Within optB86b-vdW, ZnBi2B2O7 (space group Pba2, #32) is found to have a bulk modulus B_0 of 103 GPa.
When LiN3 (C2/m) is measured, the bulk modulus is 19.1 GPa (equation of state). LiN3 (space group C2/m, #12) was studied in PBEsol, Reuss's bound at 300 K, on the crystal relaxed again in that, where its bulk modulus B_0 equals 24 GPa.
inverse spinel In2MgS4 (space group Imma, #74) was studied in PBEsol, where its bulk modulus B_0 equals 72 GPa.
L12 FeNi3 (space group Pm-3m) was studied in optB88-vdW, where its bulk modulus B_0 equals 199 GPa.